Calculated properties

At the rSCAN level, cesium hexafluoroscandate (Cs3ScF6) in Fm-3m shows a mean atomic volume of 22.2 Å^3/atom.
When unstrained Ba2Nb5O9 (P4/mmm) is measured, the volume is 13.29 Å³/atom (diffraction). According to PBEsol, Ba2Nb5O9 in P4/mmm (+2.25% isotropic strain within the (100) plane) has a mean atomic volume of 13.6 Å^3/atom.
According to PBEsol, PbCd2ZnSe4 in Cm (+1.6% biaxial strain in the (010) plane) has a mean atomic volume of 28.6 Å^3/atom.
At the HSE06 level, cubic Laves phase yttrium dialuminide shows a mean atomic volume of 20.3 Å^3/atom.
At the r²SCAN level, RbTiSe2 in C2/c shows a mean atomic volume of 33.0 Å^3/atom.
At the GFN1-xTB (tight binding) level, GaAlPAs in Pmm2 (+2.25% biaxial strain in the (100) plane) shows a mean atomic volume of 22.9 Å^3/atom.
At the PBEsol level, Ta7Cu6 in R-3m shows a mean atomic volume of 14.7 Å^3/atom.
Measurements on unstrained Pu2O2S (P-3m1) find a volume of 18.13 Å³/atom (diffraction). According to HSE06, plutonium(III) oxysulfide (Pu2O2S) in P-3m1 (uniaxial strain ∥ [0001]: +0.8%) has a mean atomic volume of 18.2 Å^3/atom.
At the SevenNet-0+D3(BJ) (machine-learned potential) level, Li5HCl4 in I4/mmm (uniaxial strain ∥ [110]: -1%) shows a mean atomic volume of 14.8 Å^3/atom.
At the r2SCAN+rVV10 level, HfNbSe4 in P-3m1 shows a mean atomic volume of 23.6 Å^3/atom.
According to PET-OMAD-S (machine-learned potential), MgCo2BiO6 in R3 has a mean atomic volume of 9.9 Å^3/atom.
According to MACE-MPA-0 (machine-learned potential), MnPtNiIn in F-43m (at 4 gigapascals) has a mean atomic volume of 15.1 Å^3/atom.